First-principles data

Y2Ni2Pb (Cmmm, no. 65) / DFT (r2SCAN) / volume: 20.8 A^3/atom
NbVSi (I4/mmm, no. 139) / DFT (r2SCAN) / volume: 14.7 A^3/atom
CoF3 (cobaltic fluoride) (R-3c, no. 167) / DFT (r2SCAN) / volume: 12.0 A^3/atom [measured: volume 12.09 Å³/atom (diffraction)]
Fe5Co7Si8 (P-1, no. 2) / DFT (r2SCAN) / volume: 10.6 A^3/atom